cation-ordered orthorhombic zinc titanium nitride, vanadium substituting for Ti, 1 in 8 by hybrid DFT (HSE06) (remark: doubtful) -> theoretical widest DOS gap near the Fermi level E<sub>F</sub> 2.018 eV
rhombohedral SrCu<sub>3</sub> [R-3m] by DFT (r2SCAN) -> average DOS within approximately ±0.2 eV of the Fermi level 0.363 states/eV per atom, Fermi-surface average of v<sub>F</sub> 6.902 10⁵ m/s
cubic MnAu<sub>2</sub>Zn(110) [Fm-3m], 6.6 Å film by DFT (r2SCAN) -> nearest-neighbor distance averaged over all atoms 2.730 Å, separation of the film's two opposite outermost atomic planes 4.645 Å, shortest nearest-neighbor distance 2.719 Å
MgAgCl3 [R-3], neutral Cl vacancy, 40-atom cell by hybrid DFT (HSE06) -> theoretical energy separation between the highest filled and lowest empty states 1.173 eV, cell spin magnetic moment 1 μ_B, maximum site-projected spin moment 0.168 μ_B
monoclinic ScPd<sub>6</sub>Ga<sub>2</sub> [C2/m] by DFT (PBEsol) (remark: without LO-TO splitting) -> top zone-centre optical mode 259 cm-1
monoclinic BaZnIn [C2/m] by DFT (r2SCAN) -> average DOS within approximately ±0.2 eV of the Fermi level 0.714 states/eV per atom
CeH2P2O6 [P-3m1] by HSE06+D3 -> mean atomic volume 14.1 Å³ per atom; vs experimental value: volume = 14.28 Å³/atom (293 K, diffraction)
hexagonal Zr<sub>3</sub>Pt<sub>2</sub>AuAl<sub>3</sub>(10-10) [P-62m], 11.8 Å film by DFT-LDA -> average DOS within approximately ±0.2 eV of the Fermi level 0.627 states/eV per atom
monoclinic Sb<sub>6</sub>S<sub>2</sub>Te<sub>7</sub> [C2/m] by PET-MAD-S 1.6+D3(BJ) (machine-learned potential) (remark: without LO-TO splitting) -> top zone-centre optical mode 229 cm-1
Sc3AgIn2 [P4/mmm], neutral Sc vacancy (12-fold site), 24-atom cell, from the pure elements by DFT (r2SCAN) -> defect formation energy 1.45 eV
tetragonal CoPd<sub>2</sub>Ni<sub>9</sub> [P4/mmm], neutral vacant Ni site (site 2 of 4), 48-atom cell by r2SCAN+rVV10 -> average DOS within approximately ±0.4 eV of the Fermi level 1.095 states/eV per atom, spin polarisation in the vicinity of the Fermi level -73.58 %, maximum site-projected spin moment 2.115 μ_B
Ca4PdAg [P4/mcc] by SevenNet-0 (machine-learned potential) -> Voigt–Reuss–Hill shear modulus 9.99 GPa, aggregate Young's modulus Y (VRH) 26.77 GPa, elastic stiffness coefficient c<sub>11</sub> 52.59 GPa, elastic stiffness coefficient c<sub>12</sub> 26.74 GPa, elastic stiffness coefficient c<sub>13</sub> 19.39 GPa, elastic stiffness coefficient c<sub>33</sub> 29.32 GPa
ScSbSe, (110)-oriented slab, about 11 Å thick (on the ordered crystal's own axes), with Al for the outermost Sc by DFT-LDA -> E<sub>vac</sub> − E<sub>F</sub> 4.11 eV
Hf2ZrTiN4 [P4/mmm], B substituting for N (next to 4 Hf and 2 Zr), 1 in 16 by DFT (r2SCAN) -> unit-cell edge length a 4.505 Å, unit-cell parameter c 4.506 Å, average nearest-neighbor distance at the 6-coordinate dopant site 2.246 Å, relative variation of the volume per atom 1.371 %
MgLa2Pt3Zn4 [C222], Al substituting for Zn (site 1 of 3), 1 in 12 by DFT (PBEsol) -> ΔE<sub>sub</sub> -0.58 eV
ZrTaCoNi3 [R3m] by DFT (PBEsol) -> mean atomic volume 12.9 Å³ per atom
rhombohedral As<sub>8</sub>Se<sub>3</sub> [R-3m], S substituting for Se (6-fold site), 1 in 12 by rVV10 -> average DOS within approximately ±0.4 eV of the Fermi level 0.115 states/eV per atom
H-type lanthanum disilicate, neutral vacant Si site (site 1 of 4), 44-atom cell by DFT (PBEsol) -> theoretical widest DOS gap near the Fermi level E<sub>F</sub> 3.007 eV, theoretical energy separation between the highest filled and lowest empty states 0.702 eV
rhombohedral InAl<sub>4</sub>P<sub>4</sub>As [R3m], neutral vacant In site, 40-atom cell by DFT (r2SCAN) -> average displacement of first-nearest-neighbor atoms away from the defect site -0.174 Å, maximum displacement of a host atom from its unrelaxed position 0.273 Å
cubic Pt<sub>7</sub>Cu [Fm-3m], Bi substituting for Cu, 1 in 4 by DFT (PBEsol) (remark: doubtful) -> ΔE<sub>sub</sub> 0.39 eV
tetragonal NaCd<sub>2</sub>InS<sub>4</sub>(100) [I-42m], 12.1 Å film by DFT (PBEsol) -> E<sub>vac</sub> − E<sub>CBM</sub> 4.45 eV
orthorhombic Mo<sub>2</sub>As<sub>2</sub>P [Imm2] by r2SCAN+D3(BJ)-ATM -> mean atomic volume 16.9 Å³ per atom
rhombohedral BaScB<sub>2</sub>O<sub>6</sub> [R-3] by SCAN+rVV10 -> average DOS within approximately ±0.4 eV of the Fermi level 0.441 states/eV per atom
cubic BaOsO<sub>3</sub> [Pm-3m], Ru substituting for Os, 1 in 7 by DFT (r2SCAN) -> unit-cell edge length a 4.028 Å, average nearest-neighbor distance at the 6-coordinate dopant site 2.052 Å, relative variation of the volume per atom 0.080 %
BaMgBiH [P4/nmm], (100) surface, 9.4 Å film by HISS -> theoretical energy gap 1.74 eV
monoclinic ZrTi<sub>2</sub>Nb<sub>6</sub>(001) [C2/m], 14.0 Å film by DFT (PBEsol) -> average DOS within approximately ±0.2 eV of the Fermi level 1.578 states/eV per atom
monoclinic Hf<sub>4</sub>TiSSe<sub>9</sub> [Cm], nanosheet, 2 layers by rVV10 (remark: doubtful: differences from other cells or methods may come from unequal k-meshes, smearings or other settings) -> energy of cleavage 0.43 J m⁻²
trigonal Cd<sub>5</sub>ZnS<sub>4</sub>Te<sub>2</sub> [P3m1], neutral vacant Cd site (site 2 of 5), 36-atom cell, from the pure elements by r2SCAN+SOC (remark: doubtful: it includes the strain energy of another functional's geometry) -> defect formation energy 1.83 eV
delta-Pd<sub>2</sub>Al<sub>3</sub>, Cd substituting for Pd, 1 in 18 by HISS -> average DOS within approximately ±0.4 eV of the Fermi level 0.186 states/eV per atom
tetragonal LaIr<sub>2</sub>GeSi(100) [I4mm], 12.4 Å film by hybrid DFT (HSE06) -> theoretical energy gap 0.00 eV
orthorhombic Be<sub>2</sub>CdSe<sub>3</sub>(010) [Fdd2], 5.8 Å film by hybrid DFT (HSE06) -> theoretical direct gap E<sub>g</sub>,dir 3.216 eV
tetragonal Ti<sub>2</sub>Rh<sub>4</sub>Ni<sub>2</sub>B [I4/mmm], vanadium substituting for Ti, 1 in 8 by r2SCAN+rVV10+SOC -> average DOS within approximately ±0.4 eV of the Fermi level 0.550 states/eV per atom